Simulation summary

Compound	Space group	System	Method	Remark	Result	measured
C4H3F2N	Pbca	1 GPa	r2SCAN+D3(BJ)	doubtful	lattice constant c 12.87 Å; shortest distance from F to its first shell of neighbours 1.341 Å; longest distance from F to its first shell of neighbours 1.345 Å; change in volume -5.925 %	C4H3F2N (Pbca): a = 5.551, b = 11.017, c = 13.597 Å (120 K, diffraction, on the paper's own axes)
σ-Ta2Al	P42/mnm	+0.5% uniaxial strain along [100]	DFT (r2SCAN)	-	lattice constant c 5.189 Å; density 12.64 g/cm³; mean distance to the nearest neighbour 2.657 Å; shortest distance from Al to its first shell of neighbours 2.679 Å; longest distance from Al to its first shell of neighbours 3.066 Å; mean transverse strain -0.119 %	unstrained Ta2Al (Nb2Al type, P42/mnm): a = 9.828, c = 5.232 Å; unstrained Ta2Al (P42/mnm): density = 12.774 g/cm³ (X-ray)
Pt3AgIn2	P4/mmm	-	DFT (r2SCAN)	doubtful: two programs disagree under PBEsol	lattice constant c 11.20 Å	-
VCoNiSi3	R3m	[1-100] axis strained uniaxially by +2.25%	DFT (r2SCAN)	-	lattice constant c 18.80 Å; density 5.340 g/cm³; mean distance to the nearest neighbour 2.319 Å; shortest distance from Si to its first shell of neighbours 2.313 Å; longest distance from Si to its first shell of neighbours 2.711 Å; mean transverse strain -0.542 %	-
alpha-AgAlO2	-	[11-20] axis strained uniaxially by +0.75%	hybrid DFT (HSE06)	-	lattice constant c 18.31 Å; density 6.246 g/cm³; mean distance to the nearest neighbour 1.962 Å; shortest distance from O to its first shell of neighbours 1.916 Å; longest distance from O to its first shell of neighbours 2.101 Å; mean transverse strain -0.134 %	unstrained AgAlO2 (3-layer polytype, R-3m): a = 2.887, c = 18.316 Å (powder XRD)
CuAl2-type FeGe2	-	[100] axis strained uniaxially by +1%	DFT (r2SCAN)	-	lattice constant c 4.902 Å; density 7.698 g/cm³; mean distance to the nearest neighbour 2.523 Å; shortest distance from Fe to its first shell of neighbours 2.451 Å; longest distance from Fe to its first shell of neighbours 2.568 Å; mean transverse strain -0.061 %	unstrained FeGe2 (Fe2B type, I4/mcm): a = 5.899, c = 4.991 Å; unstrained FeGe2 (tetragonal, I4/mcm): density = 7.7 g/cm³
PdHF6	C2/m	-	r2SCAN+D3(BJ)	-	lattice constant c 5.129 Å; density 3.991 g/cm³; mean distance to the nearest neighbour 1.596 Å; β of the conventional cell 117.6 °	-
hexagonal CdS	-	(10-10) biaxial strain, ε = +2%	DFT-PBEsol	-	lattice constant c 6.855 Å; density 4.753 g/cm³; mean distance to the nearest neighbour 2.533 Å; shortest distance from Cd to its first shell of neighbours 2.533 Å; longest distance from Cd to its first shell of neighbours 2.550 Å; strain normal to the (10-10) plane -2.247 %	unstrained CdS (P63mc): a = 4.137, c = 6.716 Å (300 K), density = 4.87 g/cm³